Calculated properties

long-period superstructure epsilon-Cu<sub>3</sub>Sn was studied in r2SCAN, where its shear modulus G equals 47 GPa and its Young's modulus of elasticity equals 126 GPa. Measurements on Cu3Sn (Pmmn) find a shear modulus of 46.7 GPa (ultrasonic pulse-echo). Measurements on Cu3Sn (phase not stated) find a Young's modulus of 134 GPa.

Ni3Al2Si (P-3m1) was studied in PBEsol, where its shear modulus G equals 73 GPa and its Young's modulus of elasticity equals 193 GPa.

Within r2SCAN+rVV10, Pb<sub>2</sub>AcIClF<sub>5</sub> (No. 5) is found to have a shear modulus G of 21 GPa and a Young's modulus of elasticity of 55 GPa.

MgV<sub>2</sub>O<sub>6</sub> (No. 60) was studied in r2SCAN+U, where its shear modulus G equals 33 GPa and its Young's modulus of elasticity equals 85 GPa.